We ran TM on K2MgGeS4 (I-42m) and found that its volume is 23 Å³/atom.
We ran PET-OMat-S (machine-learned potential) on Ti2Mo2C3 (#12) (+0.75% isotropic strain within the (001) plane) and found that its volume is 12 Å³/atom.
When K2OsO2Br2Cl2 (Fmmm) is calculated with r2SCAN+D3(BJ)-ATM, the volume is 25 Å³/atom.
We ran HSE06 hybrid DFT on Na2YAgI2Br4 (P1) and found that its volume is 34 Å³/atom.
When B2 CoAl (Pm-3m) (+2% biaxial strain in the (111) plane) is calculated with EAM (force field), the volume is 13 Å³/atom.
When TiAlB4 (P6/mmm) (1 + 1 superlattice) is calculated with PET-MAD-S 1.6 (machine-learned potential), the volume is 8 Å³/atom.
We ran r2SCAN+rVV10 on Cu2HgTiSe2Te2 (Fmm2) and found that its volume is 26 Å³/atom.
When In3AlAs2Bi2 (#42) is calculated with r2SCAN meta-GGA, the volume is 32 Å³/atom.
When CaNiSi (#129) is calculated with PET-OMat-S (machine-learned potential), the volume is 19 Å³/atom.
We ran HSE06 hybrid DFT on SrHfNbVO8 (Cm) and found that its volume is 16 Å³/atom.
We ran DFT (PBEsol) on HfZr4Cu (#123) and found that its volume is 20 Å³/atom.
We ran PET-OMAD-S (machine-learned potential) on monoclinic HfO2 (P21/c) (at 4 GPa) and found that its volume is 11 Å³/atom. Experiment gives HfO2 (P21/c) at ambient pressure a volume of 11.53 Å³/atom (diffraction).
When InGa4Al3As8 (R3m) is calculated with HSE06 hybrid DFT, the volume is 24 Å³/atom.
When RbAgO2 (#47) is calculated with DFT-LDA, the volume is 16 Å³/atom.
We ran DFT (PBEsol) on CaZn4 (#139) and found that its volume is 18 Å³/atom.
We ran r2SCAN meta-GGA on fct FePt and found that its volume is 14 Å³/atom. In experiments on it, the volume is 13.80 Å³/atom (diffraction).
We ran DFT (PBEsol) on La2PdZnAs2O2 (#115) (+0.8% isotropic strain within the (110) plane) and found that its volume is 18 Å³/atom.
When HfZrRu2Sb2 (P-4m2) (-1.2% uniaxial strain along [110]) is calculated with r2SCAN meta-GGA, the volume is 21 Å³/atom.
We ran r2SCAN+rVV10 on PdNi2Ga (P4/mmm) and found that its volume is 12 Å³/atom.
We ran r2SCAN+D3(BJ)-ATM on Ca6ZrSe8 (#225) and found that its volume is 27 Å³/atom.
We ran DFT (PBEsol) on H4NiO2Br2 (C2/m) and found that its volume is 14 Å³/atom.
When La2Rh4NiPtB2 (#139) is calculated with DFT (PBEsol), the volume is 15 Å³/atom.
When Ti2Si5C7 (#160) is calculated with DFT (PBEsol), the volume is 11 Å³/atom.
When Hf2PdSb3 (P-4m2) is calculated with r2SCAN meta-GGA, the volume is 22 Å³/atom.
When SnNI (#129) is calculated with rVV10, the volume is 24 Å³/atom.
We ran SevenNet-l3i5 (machine-learned potential) on Ta2Nb4Mo5W (Cm) and found that its volume is 17 Å³/atom.
We ran HISS on Mg2PtSi (#194) and found that its volume is 17 Å³/atom. As measured, it has a volume of 16.73 Å³/atom (diffraction).
When Co4Rh (I4/m) (+1% biaxial strain in the (001) plane) is calculated with HSE06 hybrid DFT, the volume is 12 Å³/atom.
We ran DFT (PBEsol) on CaBeSi2As4 (I-4) and found that its volume is 23 Å³/atom.
When ordered Na0.8K0.2H (#166) is calculated with DFT-LDA, the volume is 14 Å³/atom.
We ran SevenNet-l3i5 (machine-learned potential) on Rb2SrO2 (#164) and found that its volume is 27 Å³/atom.
We ran r2SCAN meta-GGA on MoN2 (P-6m2) (+2.25% biaxial strain in the (0001) plane) and found that its volume is 10 Å³/atom.